Q: What does LDA give for the tin lead silicide Sn$_2$Pb$_3$Si$_3$ in R3m?
A: The calculated band gap is 0.0 eV.

Task: estimate the LDA result for CuPt-ordered GaAlAs$_2$ (at 2 gigapascals).
Answer: volume 22 Å³ per atom

Task: estimate the LDA result for intermetallic MoAl$_3$ in P4/mmm.
Answer: volume 15 Å³ per atom
As measured, MoAl3 (Cm) has a volume of 15.11 Å³/atom (diffraction).

Q: What does PBEsol give for intermetallic BaGaBi in P3m1?
A: The bulk modulus is 36 GPa.

Task: estimate the PBEsol result for the lanthanum scandium lutetium oxide LaSc$_2$LuO$_6$ in P3m1 (same cell size and shape as LaY$_2$LuO$_6$).
Answer: calculated band gap 3.2 eV

Task: estimate the LDA result for intermetallic CdRh$_2$In in Fm$\bar{3}$m.
Answer: volume 16 Å³ per atom

Q: What does HSE06 give for Na$_2$InSbI$_5$Br in P1 (remark: doubtful: it includes the strain energy of another functional's geometry)?
A: The energy of mixing from Na2InSbI6 and Na2InSbBr6 in the R3 structure is 5.068 meV/atom.

Q: What does HISS+SOC give for the rubidium lead chloride Rb$_2$PbCl$_6$ in P$\bar{3}$m1?
A: The calculated band gap is 3.3 eV.